DFT results

| Formula | Space group | Theory | Remark | E_f [eV atom⁻¹] | experiment |
|---|---|---|---|---|---|
| WTaN2 | #44 | GGA-PBEsol | - | -0.85 | - |
| NiPt7GeSi7 | Pm | PET-OMat-S (machine-learned potential) | - | -0.61 | - |
| SnWTe2Se2 | #2 | optB88-vdW | - | -0.15 | - |
| Ir2W | #227 | rVV10 | doubtful: it includes the strain energy of another functional's geometry | 0.36 | - |
| Al2GaLa2As | #44 | GGA-PBEsol | - | -0.75 | - |
| WTa4C5 | #71 | RPBE | doubtful: it includes the strain energy of another functional's geometry | -0.45 | - |
| spinel MgIn2O4 | Fd-3m | LDA | - | -2.17 | - |
| B2 rhodium aluminide | - | GGA-PBE | - | -1.08 | formation enthalpy -212.7 kJ/mol, or -1.102 eV/atom (powder, direct synthesis calorimetry) |
| Ni2AgIn | P-6m2 | PET-OMat-S (machine-learned potential) | - | 0.08 | - |
| CdBeO2 | #31 | MACE-MPA-0 (machine-learned potential) | - | -1.86 | - |
| TiNbAlC | P-3m1 | PET-OMat-S (machine-learned potential) | - | -0.64 | - |
| Ge2PbC3 | #156 | rev-vdW-DF2 | - | 0.89 | - |
| Ni2FeBe | #123 | GGA-PBE | - | -0.25 | - |
| OsPt4 | R-3m | MACE-MPA-0 (machine-learned potential) | - | 0.04 | - |
| Sn2ZrPb3O9 | #8 | GGA-PBE | doubtful: it includes the strain energy of another functional's geometry | -1.74 | - |
| BiInSb2Se2Te4 | #6 | PBEsol+D3 | doubtful: it includes the strain energy of another functional's geometry | -0.19 | - |